Formula; Space group; Case; Method; Electron affinity χ [eV]; expt.
GaInPAs (11-20); #160; 4.0 Å film; HSE06; 3.35; -
SnPtS2Se2; P2/m; sheet, 2 layers; PBE+D3(BJ); 4.67; -
ordered W0.5Mo0.5Te2; #12; 2D form, 1 layer; rev-vdW-DF2; 3.89; -
ordered Sb2Se1.5Te1.5; #6; 2D form, 2 layers; LDA; 4.48; -
tin disulfide (110); #122; 8.1 Å film; PBE; 4.88; SnS2 (P-3m1): electron affinity 4.2 eV
BiAgS (010); #62; 4.4 Å film; vdW-DF; 4.59; -
ordered Mg0.2Zn0.8O (100); #12; 17.4 Å film; r²SCAN+D4; 4.71; Mg0.2Zn0.8O (P63mc): electron affinity 3.7 eV (film, UPS and UV-vis Tauc gap)
Zn2HgCdS4 (010); #8; 7.9 Å film; HSE06@PBE; 3.90; -